## tetragonal Hg2MnHf2 in I4/mmm
DFT (r2SCAN) results
shear modulus G: 29 GPa
Young's modulus (Y): 81 GPa

## hexagonal PtMgGe in P-62m
DFT-PBEsol results
atomic volume: 16.6 Å³ per atom

## orthorhombic BiAsO3 in Pna2_1
hybrid DFT (HSE06) results
computed smallest direct band-gap energy Eg,dir: 4.06 eV
computed SOC-corrected band gap: 3.57 eV

## triclinic Zn12Mg4AcNaN12 in P1
r2SCANh results
net magnetic moment μ: 0.00 μ_B/atom

## orthorhombic Mg4Se3S in Cmmm
r2SCAN+rVV10 results
net magnetic moment μ: 0.00 μ_B/atom

## triclinic AgPd14CsBS2 in P1
DFT (r2SCAN) results
B0: 68 GPa

## tetragonal SnAl2Te4 in I422
r2SCAN+rVV10 results
net magnetic moment μ: 0.00 μ_B/atom

## danburite (CaSi2B2O8)
GLLB-SC results
electronic band gap (DFT, GLLB-SC): 9.90 eV

## triclinic V2CuAg5O8 in P1, (10-4) facet
DFT (r2SCAN) results
specific surface energy: 0.46 J/m²

## orthorhombic Cu3SeI2 in Imm2
DFT (r2SCAN) results
B0: 49 GPa

## triclinic Te24O49 in P1
hybrid DFT (HSE06) results
computed E_gap: 4.18 eV

## tetragonal TaKN2 in I-42d, He(i)
DFT (r2SCAN) results
binding energy Eb of one inserted He atom: -0.63 eV
relaxation volume Ω_rel of an interstitial helium atom: 4.2 Å3
net spin moment change of the simulation cell after inserting one helium atom: 0.00 μ_B

## Nd2GeO4 in C2/m
DFT (r2SCAN) results
remark: 4f moments left out
net magnetic moment μ: 0.00 μ_B/atom

## AcTa3O9 in Pnma
DFT (r2SCAN) results
formation energy from the elements: -3.32 eV per atom

## BiCuOS in P4/nmm, interstitial H
r2SCAN, against HSE06's band edges results
donor level below the CBM: 0.28 eV
acceptor CTL w.r.t. VBM: 1.15 eV
trap depth of the deepest defect level, relative to the nearest band edge: 0.28 eV
H⁺ interstitial formation energy at the valence band edge: 0.95 eV

## monoclinic zinc diphosphide in P2_1/c
DFT (r2SCAN) results
B0: 78 GPa
experiment: ZnP2 (P43212): bulk modulus 63.6 GPa (by ultrasound, on a single crystal)

## orthorhombic PtBa2Ge2Si in Pmm2
r2SCAN+rVV10 results
formation energy from the elements: -0.75 eV per atom

## La15AgCu16O48 in I4/mmm
r2SCAN+U results
B0: 173 GPa

## Ba2ZnTaO6 in Fm-3m, (210) surface
DFT (r2SCAN) results
specific surface energy: 0.90 J/m²

## monoclinic Sb2AsS2 in C2/m
r2SCAN+D4 results
shear modulus G: 21 GPa
Young's modulus (Y): 52 GPa

## orthorhombic CdZnNH2F3 in Pmn2_1, (010) facet
DFT (r2SCAN) results
specific surface energy: 0.50 J/m²

## hexagonal DyCsS2 in P6_3/mmc
r2SCAN+rVV10 results
B0: 48 GPa

## cubic Sn3Al2Zn3As8 in I-43m
r2SCAN+rVV10 results
mass per unit volume: 5.11 g/cm3
E_hull (compound itself excluded from the hull): 46 meV/atom
E_coh per atom: 3.26 eV per atom

## rhombohedral Pb2Ti2C in R-3m
DFT (r2SCAN) results
site magnetic moment (max.): 0.05 μ_B
saturation magnetization: 0.04 T
magnitude of the spin polarisation of the Fermi-level density of states: 23 %

## orthorhombic Y2AsN in Pnma
DFT (r2SCAN) results
B0: 75 GPa

## chalcopyrite cadmium silicon phosphide, neutral V(Cd), Cd-rich
DFT (r2SCAN) results
E_form: 3.20 eV

## monoclinic Ti6ThCeO16 in Cm
DFT (r2SCAN) results
B0: 134 GPa

## hexagonal distrontium iridium tetroxide in P-62m
DFT (r2SCAN) results
atomic volume: 13.6 Å³ per atom
experiment: Sr2IrO4 (I41/acd): volume 13.89 Å³/atom (diffraction)

## LiRuO3 in R-3
DFT (r2SCAN) results
mass per unit volume: 4.91 g/cm3
E_hull (compound itself excluded from the hull): 26 meV/atom
E_coh per atom: 4.73 eV per atom

## tetragonal PbIr4SrGe2Si2 in P4/mmm
DFT (r2SCAN) results
net magnetic moment μ: 0.00 μ_B/atom

## tetragonal Zn12La2Ba2Na in I4/mmm
DFT (r2SCAN) results
mass per unit volume: 5.54 g/cm3
E_hull (compound itself excluded from the hull): 7 meV/atom
E_coh per atom: 2.10 eV per atom
density of states at the Fermi energy: 0.59 per eV per atom

## monoclinic Ga2LiCsTe2Se2 in P2_1/m
r2SCAN+rVV10 results
mass per unit volume: 4.68 g/cm3
E_hull (compound itself excluded from the hull): 61 meV/atom
E_coh per atom: 3.27 eV per atom